Computed values

BeBrCl (Pbam), -2% uniaxial strain along [001] by PBE+D3(BJ) → lattice constant a 5.395 Å, lattice constant b 10.31 Å, lattice constant c 5.230 Å, density 2.839 g/cm³, mean distance to the nearest neighbour 2.075 Å, shortest distance from Br to its first shell of neighbours 2.182 Å
lithium hydride (Fm-3m), uniaxially strained by -3% along [110] by PBE → computed band gap 2.72 eV
cubic lanthanum aluminate, uniaxially strained by +3% along [001] by HSE06@PBE → computed band gap 4.63 eV [lab value: unstrained LaAlO3 (perovskite, R-3c): band gap 5.6 eV]
Pb2SSe (P4/nmm) by GW (G₀W₀@PBE) → computed band gap 0.60 eV [lab value: PbS0.5Se0.5 (alloy, Fm-3m): band gap 0.33 eV (300 K)]